{"compound": "arsenic(III) sulfide", "space_group": "Pnma", "method": "HSE06+D3", "calculated band gap [eV]": 1.8, "measured": "As2S3 (amorphous): optical gap 2.34 eV (optical absorption)"}
{"compound": "MgCdZn2Si3As6S", "space_group": "P1", "method": "r2SCANh", "calculated band gap [eV]": 2.3}
{"compound": "Si₁₄CP₁₂H₄", "space_group": "Cm", "method": "r²SCAN", "calculated band gap [eV]": 1.1}
{"compound": "CoFe₃(PO₄)₄", "space_group": "Pm", "method": "r2SCAN+U", "calculated band gap [eV]": 1.5}
{"compound": "InGa₂Se₃S", "space_group": "Cc", "system": "no spin", "method": "r2SCAN+rVV10", "calculated band gap [eV]": 2.0}
{"compound": "Sr₂GaNbO₆", "space_group": "I4/m", "method": "HSE06", "calculated band gap [eV]": 5.0, "measured": "band gap 3.8 eV (powder, diffuse reflectance)"}
{"compound": "TiTa₁₀Nb₃C₇", "space_group": "P3m1", "method": "r²SCAN", "calculated band gap [eV]": 0.0}
{"compound": "LiIn₄AlSe₃S₅", "space_group": "R3m", "method": "HSE06", "calculated band gap [eV]": 1.4}
{"compound": "MoAl₂", "space_group": "P6₂22", "method": "r²SCAN", "calculated band gap [eV]": 0.0, "measured": "MoAl2 (phase not stated): band gap 0 eV (metallic, no gap)"}
{"compound": "rutile zinc difluoride", "method": "r²SCAN", "calculated band gap [eV]": 4.3, "measured": "band gap 7.0 eV"}
{"compound": "rhombohedral GeSe", "space_group": "R3m", "method": "HSE06", "calculated band gap [eV]": 0.7, "measured": "GeSe (Pnma): band gap 1.2 eV (optical)"}
{"compound": "ScHfN₂", "space_group": "P4/nmm", "method": "r²SCAN", "calculated band gap [eV]": 0.0}